Calculated properties

Compound  Symmetry  System  experiment  Functional  Result
Fe$_3$RhN$_4$  I-42m  -  -  DFT-r2SCAN  calculated band gap 0.0 eV
K$_3$Sb$_2$Cl$_9$  P321  -  -  r²SCAN+rVV10  net magnetic moment 0.0 μB/atom
MgFe2S4  R3m  -  -  DFT-r2SCAN  formation energy -0.8 eV/atom
RbCu2TaO5  P4/mmm  -  -  r²SCAN+rVV10  largest atomic moment 0.50 μB; magnetisation 0.00 T; lead of parallel spins over the best other order -79 meV per magnetic atom
Cs$_2$HfF$_6$ (cesium hexafluorohafnate)  C2/c  -  Cs2HfF6 (P-3m1): volume 19.65 Å³/atom (diffraction)  DFT-r2SCAN  volume 18 Å³/atom
Mn3Si  Fm-3m  -  volume 11.67 Å³/atom (diffraction)  DFT-r2SCAN  volume 11 Å³/atom
Rb$_2$BeCo$_2$S$_4$  P4$_2$/nnm  -  -  DFT-r2SCAN  largest atomic moment 2.22 μB; magnetisation 0.00 T; lead of parallel spins over the best other order -130 meV per magnetic atom
Li$_4$Pt$_2$PbSi  I-42d  non-spin-polarized  -  DFT-r2SCAN  density 9.24 g/cm³; cohesive energy 3.77 eV/atom; states at Fermi level 0.29 per eV per atom
TlFe$_2$OF$_5$  Immm  -  -  r²SCAN+U  density 5.61 g/cm³; energy above competing phases 86 meV/atom
RbKPb$_2$S$_3$  Cc  -  -  r²SCAN+rVV10  shear modulus 12 GPa; Young's modulus 30 GPa
Ba2Mo5O10  P-1  -  -  r²SCAN+U  net magnetic moment 0.1 μB/atom
La$_2$AsTe  I4$_1$/amd  -  -  DFT-r2SCAN  density 6.23 g/cm³; energy above competing phases -25 meV/atom; cohesive energy 5.11 eV/atom; states at Fermi level 0.43 per eV per atom